Calculated properties

GaAlO₃ [C2/m]; HSE06; calculated energy gap 5.19 eV [experiment: GaAlO3 (alloy, R-3c): band gap = 6.45 eV (film, XPS energy-loss onset)]
BaSrCdMoO6 [R-3]; r2SCAN+rVV10; formation energy from the elements -2.58 eV per atom
α-bismuth arsenate; HSE06; calculated minimum direct band gap 4.95 eV; calculated energy gap including spin-orbit interaction 4.30 eV
KHf₃N₄ [P6₃mc], treated as non-magnetic; r2SCAN; elastic shear modulus 84.3 GPa; Young's modulus 215 GPa
Cs₄Li₂SiAs₂Te₂ [P2/c]; r2SCAN+rVV10; elastic shear modulus 6 GPa; Young's modulus 16 GPa
Ta₃Re [Immm]; r2SCAN; bulk modulus K 246 GPa
GdCr₇N₁₆ [P-6m2]; r2SCANh; formation energy from the elements -0.09 eV per atom
NaLaTa₂O₇ [P4₁22]; r2SCAN; formation energy from the elements -3.21 eV per atom
Zr₆C₃Bi₂H₄ [R-3m]; r2SCAN; magnetic moment per atom 0.00 μB/atom
rock salt thallium chloride; r2SCAN+rVV10; formation energy from the elements -1.18 eV per atom [experiment: TlCl (CsCl type, Pm-3m): formation enthalpy = -204 kJ/mol]
W₃Co₂SiC [Fd-3m]; r2SCAN; maximum atomic magnetic moment μ_max 1.38 μB; saturation magnetic polarisation Js 0.43 T; magnitude of the spin polarisation P at the Fermi energy 25 %; min(E_non-FM) − EFM 11 meV per magnetic atom
Zr₂Ti₂N₃ [C2/m], Hᵢ defect; r2SCAN; Eb of one added H atom 0.55 eV; volume change on inserting one H atom 0.8 Å3; M_tot(host cell + one H atom) − M_tot(host cell) 0.00 μB
Tl3TaS4 [I-43m]; DD-r2SCANH with spin-orbit coupling; calculated energy gap 3.16 eV [experiment: optical gap = 2.6 eV (optical transmittance edge)]
BaIn₂Te₂Se₂ [Pnma]; r2SCAN+rVV10; magnetic moment per atom 0.00 μB/atom
Nb₁₁VSi₁₁B(121) surface [Imm2]; r2SCAN; γ_surf 1.84 J/m2
BaLaPd₄GeSi₃(106) surface [P4/nmm]; PBEsol; work function 3.67 eV
BaSrGeO₄ [Pnma]; r2SCAN; magnetic moment per atom 0.00 μB/atom
RbCuAu5 [Pnma]; a learned potential, on a structure that the potential relaxed and DFT didn't; MLIP-relaxed volume (no DFT relaxation) 19.37 Å^3/atom; ΔEf with both energy and relaxation from an ML potential instead of DFT 0.048 eV per atom; machine-learned force field energy above the hull of competing phases (MLFF-optimised geometry, not optimised by DFT) 148 meV per atom
Y4MgAs4Te [I4/mmm]; r2SCAN; formation energy from the elements -1.62 eV per atom
KVO2(SeO3) [P21]; r2SCAN; magnetic moment per atom 0.00 μB/atom
Ti₁₆N₁₇ [I4/m]; r2SCAN+rVV10; magnetic moment per atom 0.00 μB/atom
YZrNi₂ [Amm2]; RPA on RPBE's orbitals, for r2SCAN's lowest face; surface energy γ (RPA) 1.46 J/m2
Ni₆IrPd [Fm-3m]; r2SCAN; ρ 11.51 g/cm³; signed distance to the hull of all other phases (positive above) 33 meV per atom; atomization energy per atom 4.87 eV per atom; total density of states (TDOS) at EF 1.14 per eV per atom
decafluorobiphenyl [Fdd2], B_C defect; the study of a defect (r2SCAN+rVV10, against HSE06's band edges); formation energy of the defect with the Fermi level at mid-gap, under growth conditions that favour it 3.31 eV